* tetragonal HfFeAuSi2 in I-4m2: r2SCAN-L computed band gap 0.00 eV
* tetragonal Mn2SnSe4 in I-42m: r2SCAN computed band gap 1.61 eV
* CaPdSb in P63/mmc: HSE06 computed band gap 0.00 eV
* In2Si2O7 in C2/m, -0.8% uniaxial strain along [001]: r2SCAN computed band gap 3.60 eV
* triclinic C10H4Cl2N2S in P-1, at a pressure of 6 GPa: B1WC computed band gap 1.93 eV
* ZrV2C2 in R-3m: optB88-vdW computed band gap 0.00 eV
* CuGa2PS2 in I-4m2, +4.5% uniaxial strain along [001]: HSE06 computed band gap 1.64 eV
* hexagonal CN in P63mc: LDA computed band gap 0.00 eV
* monoclinic SiO2 in P21/c, under biaxial strain of -2% in the (001) plane: PBEsol0 computed band gap 8.29 eV [measured: unstrained SiO2 (phase not stated): band gap 9.0 eV (indirect)]
* monoclinic Ba3SrMg2Si4O14 in Cm, uniaxial [010] strain of +1%: PBEsol computed band gap 4.47 eV
* güggenite (MgCu2O3), uniaxial [100] strain of +0.5%: optPBE-vdW computed band gap 0.00 eV [measured: unstrained MgCu2O3 (Pmmn): band gap 1.0 eV]
* TiSTe in P3m1, +1.2% biaxial strain in the (0001) plane: HSE03 computed band gap 0.00 eV